Computed values

| crystal | symmetry | case | lab value | functional | remark | result |
|---|---|---|---|---|---|---|
| Sr4Pd8Bi3Sb | Fmm2 | - | - | r²SCAN+SOC | - | mean density of states in a window of roughly ±0.4 eV centred on E_F 0.446 states/eV per atom |
| tetragonal SrZrO3 | I4/mcm | - | - | TASK | - | calculated E_g (direct) 4.974 eV |
| TlRhSe2 | R-3m | - | - | r²SCAN | - | Debye temperature from elastic wave velocities 192.9 K |
| Nb-Mn-Pd compound NbMnPd6 | P4/mmm | at p = 10 GPa | - | GGA-PBEsol | - | atomic volume 14.0 Å³ per atom |
| barium indium oxide (Ba3In2O6) | I4/mmm | - | band gap = 2.8 eV (tetragonal, powder) | PBEsol+D3 | - | calculated electronic band gap 0.92 eV |
| Ba-Ru-Ga compound BaRu2Ga5 | Immm | - | - | GGA-PBEsol | - | mean density of states in a window of roughly ±0.2 eV centred on E_F 0.601 states/eV per atom; shear modulus (VRH average) 28.98 GPa; modulus of elasticity (Hill average) 74.08 GPa; VRH Poisson's ratio 0.278; v_L (polycrystal) 3.552 km/s; speed of sound (shear waves, polycrystal) 1.970 km/s |
| titanium zirconium oxide (Ti2Zr2O) | P4/mmm | +1.6% biaxial (110) strain at constant perpendicular cell length | - | WC | - | mean density of states in a window of roughly ±0.2 eV centred on E_F 1.129 states/eV per atom |
| ordered TiTa1.5Nb1.5 | Immm | - | - | SevenNet-0 (machine-learned potential) | - | shear modulus (VRH average) 7.30 GPa; modulus of elasticity (Hill average) 21.57 GPa; VRH Poisson's ratio 0.478; v_L (polycrystal) 4.002 km/s; speed of sound (shear waves, polycrystal) 0.829 km/s; Debye temperature from elastic wave velocities 107.8 K |
| rubidium gallium bismuth hydride (RbGaBiH) | P3m1 | - | - | HSEsol | - | electron band mass 0.03 mₑ |
| GeSc4Se7 | P-3m1 | uniaxial strain ∥ [11-20]: +2.25% | - | rev-vdW-DF2 | - | atomic volume 24.1 Å³ per atom |
| ordered Cd0.6Zn0.4Te | Cm | - | Cd0.6Zn0.4Te (alloy, F-43m): band gap = 1.84 eV (film, 4.5 K, exciton photoluminescence plus binding energy) | DSH | - | calculated E_g (direct) 1.904 eV |
| Fe-Ni compound Fe3Ni5 | R-3m | at p = 2.5 GPa | - | PBEsol+DMFT | - | largest local d moment surviving at long times in the paramagnet 1.835 μ_B; maximum short-time (τ = 0) d-shell moment 2.382 μ_B |
| U-In compound UIn3 | Pm-3m | - | band gap = 0 eV (AuCu3 type, a metal, no gap) | AM05+SOC | not the ground state | calculated electronic band gap 0.00 eV |
| Sc-Ag-Cu-Zn compound Sc4AgCu2Zn | R-3m | - | - | r²SCAN+SOC | - | atomic volume 18.1 Å³ per atom |
| strontium chromium fluoride (SrCrF6) | R-3m | - | a = 7.109, c = 6.863 Å | GGA-PBEsol | - | unit-cell parameter a 7.109 angstrom; lattice constant c 6.799 angstrom; crystallographic density D_x 4.245 g/cm^3; average nearest-neighbor distance 1.924 angstrom |
| Ti-Nb compound Ti7Nb6 | R-3m | - | - | GGA-PBEsol | - | atomic volume 17.5 Å³ per atom |